* W$_{4}$Se$_{5}$Te$_{3}$ in P3m1: PET-OMAD-S+D3(BJ) (machine-learned potential) ΔE$_{f}$ -0.36 eV/atom
* IrNiSi$_{2}$ in Pmn2$_{1}$: r2SCAN ΔE$_{f}$ -0.64 eV/atom
* Sc$_{3}$SbTe$_{6}$ in R3m: vdW-DF-cx ΔE$_{f}$ -0.96 eV/atom
* Li$_{2}$FeP$_{2}$Te$_{6}$ in P312: PBEsol ΔE$_{f}$ -0.21 eV/atom
* InAlNSb in P3m1: MS2 (remark: doubtful: it includes the strain energy of another functional's geometry) ΔE$_{f}$ -0.01 eV/atom
* NiAl$_{2}$ in I4/mmm: PBE ΔE$_{f}$ -0.40 eV/atom
* AgAl in R-3m, started as CuPt type: PET-MAD-S 1.6 (machine-learned potential) ΔE$_{f}$ -0.04 eV/atom
* SrCaMn$_{4}$O$_{8}$ in Immm: PBE+U ΔE$_{f}$ -2.33 eV/atom
* Pb$_{2}$TeSe$_{5}$ in C2/c: PBEsol ΔE$_{f}$ -0.15 eV/atom
* CaAg in Cmcm: TPSS (remark: doubtful: it includes the strain energy of another functional's geometry) ΔE$_{f}$ -0.26 eV/atom [experimental value: formation enthalpy = -56 kJ/mol, or -0.2902 eV/atom (alpha-TlI type, solution calorimetry)]
* SrCaRu$_{2}$O$_{6}$ in P4/mmm: PBEsol (remark: doubtful: it includes the strain energy of another functional's geometry) ΔE$_{f}$ -1.79 eV/atom
* IrSi in F-43m: r2SCAN (remark: doubtful: it includes the strain energy of another functional's geometry) ΔE$_{f}$ -0.22 eV/atom [experimental value: IrSi (Pnma): formation enthalpy = -129 kJ/mol, or -0.667 eV per atom]
* Pb2AlBiO6 in P4/mmm: LDA ΔE$_{f}$ -1.73 eV/atom
* Hg$_{2}$CrGe$_{2}$ in Imm2: r2SCAN (remark: doubtful: it includes the strain energy of another functional's geometry) ΔE$_{f}$ 0.32 eV/atom
* full-Heusler Co$_{2}$FeSi: PET-OMat-S (machine-learned potential) ΔE$_{f}$ -0.37 eV/atom [experimental value: formation enthalpy = -154 kJ/mol (powder, 298 K, high-temperature direct synthesis calorimetry)]
* CdSn5O6 in P4mm: PBEsol+D3(BJ) (remark: doubtful: it includes the strain energy of another functional's geometry) ΔE$_{f}$ -1.26 eV/atom
* TiFeTe4 in P2/m: PBEsol (remark: not the ground state) ΔE$_{f}$ -0.36 eV/atom
* Ga$_{2}$TeSe in R3m: PBE+D3(BJ) ΔE$_{f}$ -0.41 eV/atom
* Pd4GeSi in C2/m: MACE-MPA-0 (machine-learned potential) ΔE$_{f}$ -0.51 eV/atom
* Ni$_{7}$Al$_{2}$Si$_{2}$ in P-6m2: revTPSS (remark: doubtful: it includes the strain energy of another functional's geometry) ΔE$_{f}$ -0.50 eV/atom
* Sr4VOsO8 in Cmmm: PBE+U ΔE$_{f}$ -2.72 eV/atom
* BaSrRu$_{2}$O$_{6}$ in P4/mmm: SevenNet-l3i5 (machine-learned potential) ΔE$_{f}$ -1.72 eV/atom
* Ga$_{3}$Al$_{2}$N$_{2}$Sb$_{3}$ in Cm: PET-OMat-S (machine-learned potential) ΔE$_{f}$ -0.15 eV/atom
* Y$_{3}$Sc$_{2}$AlN$_{6}$ in P3m1, P3m1 order with 7% unlike pairs: LDA (remark: doubtful: it includes the strain energy of another functional's geometry) ΔE$_{f}$ -1.94 eV/atom
* PtAuIn$_{4}$ in R-3m: PBEsol ΔE$_{f}$ -0.37 eV/atom
* paraelectric LiNbO3 in R-3c: MACE-MPA-0+D3(BJ) (machine-learned potential) ΔE$_{f}$ -2.64 eV/atom [experimental value: LiNbO3 (hexagonal, R3c): formation enthalpy = -1365.2 kJ/mol (298 K)]
* ZnIn$_{2}$Se$_{4}$ in Ama2: PET-OMAD-S+D3(BJ) (machine-learned potential) ΔE$_{f}$ -0.50 eV/atom
* α-SnSe in Pnma: LDA ΔE$_{f}$ -0.39 eV/atom [experimental value: formation enthalpy = -88.7 kJ/mol]
* Mn2AuZn in P4/mmm: LDA ΔE$_{f}$ 0.19 eV/atom
* CuCoAl$_{2}$ in P4/mmm: PBEsol ΔE$_{f}$ -0.41 eV/atom
* B82 Ni$_{2}$In: PBE ΔE$_{f}$ -0.03 eV/atom
* Al$_{3}$B$_{5}$N$_{8}$ in Imm2: LDA ΔE$_{f}$ -1.24 eV/atom